CuMgI3 in R-3m by r2SCAN+rVV10 => computed bandgap 2.38 eV
RbAsF$_6$ in R-3, #148 by HSE => computed bandgap 8.18 eV
potassium beryllium hydride KBe$_2$H$_5$ in C2, #5 by HSE => computed bandgap 5.93 eV
ThIr in Pnma by r²SCAN => computed bandgap 0.00 eV [experiment: ThIr (Cmcm): band gap 0 eV (a metal, no gap)]